Computed values

Sr-In compound SrIn5 (P6/mmm, #191) by HISS -> calculated bandgap 0.00 eV
indium bismuth telluride (In3BiTe4) (I4/mmm, #139) by hybrid DFT (HSE06) -> density of states N(E) averaged over approximately EF ± 0.4 eV 0.416 states/eV per atom
tetragonal PtS, Mg-on-Pt substitution (Mg(Pt)), 6.25% Mg doping by GFN1-xTB (tight binding) (remark: doubtful: it relaxed to a cell whose proportions differ from the given one's by over 8%) -> calculated occupied-unoccupied gap 0.063 eV
hafnium chromium nitride (Hf4CrN3) (P63/mmc, #194) by hybrid DFT (HSE06) -> largest local magnetic moment (spin contribution) 3.441 μB
Fe-Pt-Ga compound FePt3Ga (C2/c, #15), (100) facet, 4.4-Å-thick slab by HISS -> calculated bandgap 0.00 eV
Au-Cu compound Au5Cu7 (C2/m, #12), neutral Cu vacancy defect (Vac(Cu)) (site 1 of 4), cell size N_atoms = 36 by DFT (r2SCAN) -> density of states N(E) averaged over approximately EF ± 0.4 eV 0.287 states/eV per atom
Rh-Al compound RhAl3 (P63/mmc, #194), (0001) facet, 3.9-Å-thick slab by r2SCAN+rVV10 (remark: doubtful: it includes the strain energy of another functional's geometry) -> specific surface energy 1.89 J m-2
InGa7N7As (Pm, #6) by DFT (r2SCAN) -> density of states N(E) averaged over approximately EF ± 0.4 eV 0.055 states/eV per atom
LiLa2FeO6 (R-3), Zn substituting for Fe, 1 in 4 by DFT-PBEsol (remark: not the ground state; doubtful: the moment doesn't fit the electron count, so bands are partly filled on this k-mesh) -> total magnetic moment per cell 11.43 μB, largest local magnetic moment (spin contribution) 2.211 μB
hafnium zirconium nitride (HfZrN2) (Pmmn, #59), neutral Zr vacancy defect (Vac(Zr)), relative to the pure elements, supercell of 32 atoms by PET-OMat-S (machine-learned potential) -> E_f 3.65 eV
red lead (Pb3O4) by DD-r2SCANH -> calculated largest eigenvalue gap in the neighborhood of the Fermi level 2.485 eV, calculated occupied-unoccupied gap 2.485 eV; vs experiment: band gap = 2.1 eV (powder, optical)
zirconium nitride (Zr4N5) (C2/m, #12), neutral N vacancy defect (Vac(N)) (6-fold site), N-rich environment, 27 atoms per supercell by SevenNet-l3i5 (machine-learned potential) -> E_f 3.59 eV
Pt2Se3Te (Pm), sheet, 3 layers by r2SCAN+D3(BJ) -> cleavage energy 0.52 J m-2
TiW3 (Fm-3m), (110) surface, 6.7 Å film by DFT (r2SCAN) -> density of states N(E) averaged over approximately EF ± 0.2 eV 0.959 states/eV per atom
W-Pd compound WPd4 (I4/m, #87), (001) facet, 7.6-Å-thick slab by HISS+SOC -> work function 4.90 eV
Cu2MnSiSe4 (I-42m, #121) by DFT (r2SCAN) -> largest local magnetic moment (spin contribution) 4.423 μB